Computed values

- β-WO$_{3}$ (space group Pbcn, No. 60): TASK computed band gap 2.36 eV [measured: WO3 (phase not stated): band gap = 2.7 eV (indirect, approximate)]
- TaGe$_{2}$ (space group C2/m, No. 12): DFT-PBEsol volume 17.3 Å³ per atom [measured: TaGe2 (P6222): volume = 15.79 Å³/atom (diffraction)]